DFT results

PBEsol run on Na₄SnO₃ (Cc), -1.6% biaxial strain parallel to (100) finished: computed smallest direct gap = 2.014 eV
HSE06@PBE run on tetragonal zirconia, +3% uniaxial strain parallel to [001] finished: computed smallest direct gap = 6.255 eV; vs measured: ZrO2 (tetragonal, P42/nmc): smallest direct gap = 5.87 eV (film, nanostructure, 5 nm layers in Al2O3 nanolaminate, Al2O3 absorption subtracted, optical transmission and reflection)
r2SCAN+D3(BJ) run on ZnO (P63/mmc) finished: computed smallest direct gap = 1.053 eV; vs measured: ZnO (P63mc): band gap = 3.35 eV (300 K)
HSE06 run on germanium tetraiodide (GeI₄) (P4̄3m) finished: computed smallest direct gap = 1.992 eV
HSE06@PBE run on Y₂GaAlN₄ (P3m1), P = 3 GPa finished: computed smallest direct gap = 2.651 eV
WC run on RbNaO (P4/nmm), at 3 GPa finished: computed smallest direct gap = 1.429 eV
GW (G0W0@PBEsol) run on layered lithium cobalt oxide, +3% uniaxial strain parallel to [0001] finished: computed smallest direct gap = 1.892 eV
HSE06@PBE run on WSSe (P6̄m2), -2.4% (0001) biaxial strain, out-of-plane dimension fixed finished: computed smallest direct gap = 2.279 eV; vs measured: WSSe (alloy, P63/mmc): optical gap = 1.77 eV (1 layer, micro-photoluminescence peak)
WC run on 2H-zinc selenide finished: computed smallest direct gap = 1.155 eV; vs measured: band gap = 2.8 eV (wurtzite, 0 K, direct)
PBE+D3(BJ) run on Li4Cd2SnGeS8 (Pm), at 0.5 GPa finished: computed smallest direct gap = 2.205 eV
r2SCAN run on ordered Cd₀.₅Zn₀.₅Te (R3m) finished: computed smallest direct gap = 1.247 eV
r2SCAN+D3(BJ) run on Hf₃S₂Se₃Te (P3m1), +2.4% (0001) biaxial strain, out-of-plane dimension fixed (remark: doubtful: the gap is so narrow that the bands may be crossed or inverted) finished: computed smallest direct gap = 0.556 eV